| Crystal | Space group | Case | Method | Remark | Volume [Å³ per atom] | lab value |
|---|---|---|---|---|---|---|
| zinc blende magnesium selenide | - | - | WC | - | 26.7 | - |
| zinc blende ZnS | No. 216 | - | PET-OMAD-S (machine-learned potential) | - | 19.2 | volume 19.09 Å³/atom (diffraction) |
| FGdTe | No. 129 | - | PBEsol | - | 20.5 | - |
| Cl$_6$MoNa | No. 148 | uniaxial [0001] strain of +2% | PET-OMat-S (machine-learned potential) | - | 27.7 | - |
| Sr2CdSe2F2 | P-4m2 | - | LDA | - | 21.0 | - |
| N$_4$NbRu$_3$ | No. 221 | - | r2SCAN | doubtful | 10.1 | - |
| Cd$_2$Mg$_2$S$_3$Se | No. 160 | - | PBEsol | - | 24.5 | - |
| AsCuO$_4$Pb | No. 2 | +0.75% biaxial strain parallel to (001) | PBEsol | doubtful: a label or description may not fit the structure that was computed | 15.2 | - |
| Ba2TiSnO6 | Fm-3m | - | PBEsol | - | 13.3 | - |
| Cu$_4$HfIr | No. 216 | - | PBEsol | - | 12.9 | - |
| CsTlSnCl5Br | Imm2 | - | LDA | - | 26.9 | - |
| D019 Ni$_3$Sn | - | -0.8% biaxial strain parallel to (10-10) | HSE06 | - | 12.4 | unstrained Ni3Sn (P63/mmc): volume 12.89 Å³/atom (diffraction) |
| RuIn3 | P42/mnm | -2.4% biaxial strain in the (110) plane | r2SCAN | - | 21.8 | - |
| LaAg3Ga | Cm | - | BEEF-vdW | - | 22.4 | - |
| BrCsH$_3$K$_3$ | No. 47 | - | r2SCAN | - | 29.5 | - |
| GaLi$_2$Mg$_2$O$_6$Tl | No. 5 | -0.75% biaxial strain parallel to (001) | MACE-MPA-0 (machine-learned potential) | - | 10.2 | - |
| GeSi$_6$Sn | No. 8 | - | SG4 | - | 21.7 | - |
| WC-type osmium monoboride | - | - | HSE06 | - | 10.2 | - |
| F$_6$LiMoTl | No. 149 | - | r2SCAN | - | 16.5 | - |
| HfO$_8$Zr$_3$ | No. 10 | - | GAM | - | 13.0 | - |
| Ag$_3$FO$_4$Se | No. 215 | - | HSE06 | - | 15.3 | - |
| GaInN$_2$ | No. 160 | P = 16 GPa | PBEsol+D3(BJ) | - | 12.1 | - |
| CoIr$_3$ | No. 221 | - | r2SCAN | doubtful: a missing or small moment may come from starting with too little spin, or none | 13.3 | - |
| CoGaMn$_2$ | No. 216 | +1.2% biaxial strain parallel to (001) | mBEEF | - | 12.7 | - |
| Li$_3$S$_3$SeV | No. 160 | - | MACE-MPA-0 (machine-learned potential) | - | 28.4 | - |
| AgPdSc$_2$ | No. 123 | - | BEEF-vdW | - | 19.6 | - |
| BCLa$_4$Pd$_2$Zn$_2$ | No. 139 | uniaxial [100] strain of -2.4% | PBEsol | - | 22.3 | - |
| Co3NiSi4 | R3 | - | LDA | - | 10.5 | - |
| AuP$_2$Zr$_6$ | No. 189 | - | r2SCAN | - | 19.7 | - |
| Li2HgGeTe4 | I-42m | - | SevenNet-0 (machine-learned potential) | - | 31.8 | - |
| Ag$_3$Au$_2$Sn | No. 5 | - | r²SCAN-L | - | 18.8 | - |
| Mg$_3$S$_3$Se$_2$Zn$_2$ | No. 8 | - | r²SCAN+D4 | - | 22.5 | - |